First-principles data

| Formula | Symmetry | Case | Functional | Remark | Result | experimental value |
|---|---|---|---|---|---|---|
| FeCuYSrO₅ | P4/nmm, #129 | - | r²SCAN+U | - | mean atomic volume 12 Å^3/atom | - |
| W3In | Fm-3m | - | r2SCAN | - | mean atomic volume 17 Å^3/atom | - |
| tetragonal lithium manganese(III) oxide | I4₁/amd, #141 | - | r²SCAN+U | - | maximum local magnetic moment 3.30 μB; saturation magnetic polarisation Js 0.00 T; energy of the lowest non-ferromagnetic order relative to the ferromagnetic state -57.2 meV per magnetic atom | LiMnO2 (Pmmn): ordered moment 3.69 μB (for Mn, at 11 K, by neutron diffraction, on a powder) |
| WScGe₂ | Pbam, #55 | - | r2SCAN | - | enthalpy of formation -0.4 eV/atom | - |
| ScTi3Mn4 | Im-3m | no spin | r2SCAN | - | shear modulus 35.5 GPa; Young's modulus 99.5 GPa | - |
| AlCaC₂ | P2₁/m, #11 | - | r²SCAN+rVV10 | - | enthalpy of formation -0.2 eV/atom | - |
| MoCrGaTe₄ | P1̄, #2 | - | r²SCAN+rVV10 | the magnetic order is undecided | net magnetic moment μ 0.5 μB per atom | - |
| AlSc₂N₃ | P3m1, #156 | non-spin-polarized | r2SCAN | - | enthalpy of formation -1.9 eV/atom | - |
| Mn₃CuLiSe₄ | P3m1, #156 | - | r2SCAN | - | shear modulus 15 GPa; Young's modulus 41 GPa | - |
| VTaO₅ | P4/n, #85 | - | r2SCAN | - | enthalpy of formation -2.8 eV/atom | - |
| Mg3NiFe2O4(BO3)2 | Pbam | - | r²SCAN+U | - | calculated lowest direct bandgap 1.95 eV | - |
| Cu2MoO5 | P-1 | - | r²SCAN+U | - | shear modulus 36 GPa; Young's modulus 91 GPa | - |
| molybdenum oxydibromide (MoOBr₂) | C2/c, #15 | - | HSE06+D3 | - | calculated lowest direct bandgap 1.68 eV; volumetric mass density 4.60 g/cm^3 | - |
| Al₆Pd₂Mn | I4/mmm, #139 | - | r2SCAN | - | volumetric mass density 4.60 g/cm^3; energy relative to the most stable decomposition products 156 meV atom⁻¹; cohesive energy per atom 4.05 eV/atom; density of states at the Fermi energy 0.43 per eV per atom | - |
| FeCsSiO₄ | P6₃, #173 | - | r2SCAN | - | enthalpy of formation -2.4 eV/atom | - |
| MoNbKO₆ | P4₁, #76 | - | r²SCAN+rVV10 | - | volumetric mass density 3.82 g/cm^3; energy relative to the most stable decomposition products 33 meV atom⁻¹; cohesive energy per atom 5.90 eV/atom | - |
| LiPaUO6 | P321 | - | r2SCAN | - | net magnetic moment μ 0.0 μB per atom | - |
| NiCuCaTe₃ | P3m1, #156 | - | r2SCAN | the magnetic order is undecided | net magnetic moment μ 0.0 μB per atom | - |
| PtTi₃P₂ | Pmm2, #25 | - | r²SCAN+rVV10 | - | enthalpy of formation -1.1 eV/atom | - |
| Ta₂SbO₇ | R3̄, #148 | - | r²SCAN+rVV10 | the magnetic order is undecided | net magnetic moment μ 0.1 μB per atom | - |
| C13Sb2H2Br6 | P-1 | (018) surface | r²SCAN+rVV10 | - | specific surface energy 0.1 J/m² | - |
| TiFeMgCuO₅ | P2₁, #4 | - | r²SCAN+U | - | enthalpy of formation -2.3 eV/atom | - |
| In₂ZnP₂Te | Imm2, #44 | - | r²SCAN+rVV10 | - | mean atomic volume 26 Å^3/atom | - |
| Cr2IrSe5 | Cm | - | r²SCAN+rVV10 | - | mean atomic volume 20 Å^3/atom | - |
| BeGe₂P₂ | Pnna, #52 | - | r²SCAN+rVV10 | - | volumetric mass density 3.79 g/cm^3; energy relative to the most stable decomposition products 72 meV atom⁻¹; cohesive energy per atom 4.02 eV/atom | - |
| TaHf₂C₂N | P3̄m1, #164 | (011̄3)-oriented surface | r2SCAN | - | E_vac − EF 3.4 eV | - |
| Al₃Fe₂Th | Cmmm, #65 | - | r2SCAN | - | mean atomic volume 17 Å^3/atom | - |
| Co₉MnTa₆Si₂ | P3̄m1, #164 | - | r2SCAN | - | shear modulus 137 GPa; Young's modulus 348 GPa | - |
| Ca₅P₃ | P6₃/mcm, #193 | - | HSE06 | - | calculated VBM–CBM gap 0.0 eV | - |
| Ni₂YLaTe₅ | C2, #5 | - | r²SCAN+rVV10 | - | volumetric mass density 7.16 g/cm^3; energy relative to the most stable decomposition products 78 meV atom⁻¹; cohesive energy per atom 4.44 eV/atom; density of states at the Fermi energy 0.30 per eV per atom | - |
| BaO | I-43d | - | an optimally tuned hybrid with spin-orbit coupling | - | calculated VBM–CBM gap 4.0 eV | BaO (phase not stated): band gap 3.8 eV (123 to 303 K) |
| BaSiO3 | Pbcm | - | r2SCAN | - | calculated lowest direct bandgap 5.37 eV | - |